DFT results

When CaAu<sub>2</sub>InS<sub>4</sub> (I-42m, no. 121) is calculated with PET-MAD-S 1.6 (machine-learned potential), the mean atomic volume is 22.0 Å3/atom.

When RuCu<sub>3</sub> (I4/mmm, no. 139) is calculated with PET-MAD-S 1.6 (machine-learned potential), the mean atomic volume is 12.1 Å3/atom.

We ran TM on Zr<sub>3</sub>CN<sub>2</sub> (P-62m, no. 189) and found that its mean atomic volume is 12.6 Å3/atom.

When orthorhombic VLiZnO4 (#63) (under an applied pressure of 5 GPa) is calculated with GGA-PBEsol, the mean atomic volume is 10.2 Å3/atom.

When AlVO<sub>4</sub> (P2/c, no. 13) is calculated with WC, the mean atomic volume is 9.2 Å3/atom.

We ran rigid-ion Morse (force field) on Ba<sub>2</sub>SiO<sub>4</sub> (I4/mmm, no. 139) and found that its mean atomic volume is 14.2 Å3/atom. When Ba2SiO4 (Pnma) is measured, the volume is 15.84 Å³/atom (diffraction).

We ran SevenNet-0 (machine-learned potential) on CdBeSSe (Pmn21) (+1.6% biaxial strain in the (001) plane) and found that its mean atomic volume is 21.8 Å3/atom.

When AgCuAl<sub>2</sub>S<sub>4</sub> (I-4, no. 82) is calculated with GGA-PBEsol, the mean atomic volume is 19.3 Å3/atom.

We ran HSE on Ti<sub>3</sub>Mn (Immm, no. 71) (pressure: 4.5 GPa) and found that its mean atomic volume is 14.7 Å3/atom.

We ran r²SCAN on Ba<sub>2</sub>CaWO<sub>6</sub> (C2/m, no. 12) and found that its mean atomic volume is 14.8 Å3/atom. As measured, Ba2CaWO6 (I4/m) has a volume of 14.76 Å³/atom (diffraction).

We ran r²SCAN on CsSbTeO6 (P312) and found that its mean atomic volume is 18.2 Å3/atom.

We ran HSE on MoB<sub>3</sub> (R-3m, no. 166) and found that its mean atomic volume is 9.0 Å3/atom.

We ran HSE12 on hexagonal ZrO and found that its mean atomic volume is 12.6 Å3/atom. In experiments on ZrO (Fm-3m), the volume is 12.33 Å³/atom (diffraction).

When TaNiCu<sub>2</sub> (P4/mmm, no. 123) is calculated with HSE, the mean atomic volume is 13.0 Å3/atom.

When ordered LiInSe<sub>1.5</sub>Te<sub>0.5</sub> (C2, no. 5) is calculated with PET-MAD-S 1.6 (machine-learned potential), the mean atomic volume is 27.9 Å3/atom.

When Pt<sub>3</sub>TeSe<sub>5</sub> (R3, no. 146) is calculated with r2SCAN+D3(BJ), the mean atomic volume is 21.5 Å3/atom.

We ran GGA-PBEsol on Cd2Zn5O7 (R3m) and found that its mean atomic volume is 12.9 Å3/atom.

We ran MACE-MPA-0 (machine-learned potential) on Mn<sub>4</sub>Fe<sub>3</sub>Ni (P4/mmm, no. 123) and found that its mean atomic volume is 11.6 Å3/atom.

When ordered Hf<sub>0.5</sub>Ti<sub>0.5</sub>Ge (R-3m, no. 166) is calculated with PET-MAD-S 1.6 (machine-learned potential), the mean atomic volume is 18.3 Å3/atom.

When HgGa4As4S (R3m) is calculated with HSE, the mean atomic volume is 23.5 Å3/atom.

When MnPtF6 (R-3) (+2% uniaxial strain along [11-20]) is calculated with HISS, the mean atomic volume is 14.5 Å3/atom. In experiments on unstrained MnPtF6 (R-3), the volume is 13.30 Å³/atom (diffraction).

We ran PET-OMAD-S (machine-learned potential) on TiGe<sub>3</sub>O<sub>8</sub> (P-4m2, no. 115) and found that its mean atomic volume is 21.7 Å3/atom.

When AlZn2SbSO5 (P1) is calculated with MACE-MPA-0+D3(BJ) (machine-learned potential), the mean atomic volume is 11.9 Å3/atom.

When Sr4Te3S (Pm-3m) is calculated with vdW-DF3-opt1, the mean atomic volume is 33.8 Å3/atom.

We ran MACE-MPA-0 (machine-learned potential) on Ta<sub>6</sub>As<sub>5</sub>P (P-62m, no. 189) and found that its mean atomic volume is 17.0 Å3/atom.

We ran SevenNet-l3i5 (machine-learned potential) on AgMgAlTe<sub>3</sub> (Cm, no. 8) and found that its mean atomic volume is 32.6 Å3/atom.

When Li<sub>3</sub>In (Fm-3m, no. 225) (pressure: 3 GPa) is calculated with BEEF-vdW, the mean atomic volume is 16.6 Å3/atom.

When BaNi<sub>3</sub>Cu<sub>2</sub> (P6/mmm, no. 191) is calculated with MACE-MPA-0 (machine-learned potential), the mean atomic volume is 16.0 Å3/atom.

We ran GGA-PBEsol on SrMg<sub>2</sub>Se<sub>3</sub> (Immm, no. 71) and found that its mean atomic volume is 23.5 Å3/atom.

We ran GGA-PBEsol on ZrFeRhGa (F-43m) and found that its mean atomic volume is 14.3 Å3/atom.

We ran r²SCAN on ordered Hf<sub>0.5</sub>Ti<sub>2.5</sub>MoGa<sub>2</sub> (C2/m, no. 12) and found that its mean atomic volume is 16.1 Å3/atom.

We ran HSE on Ti4ZrN4 (I4/m) and found that its mean atomic volume is 10.9 Å3/atom.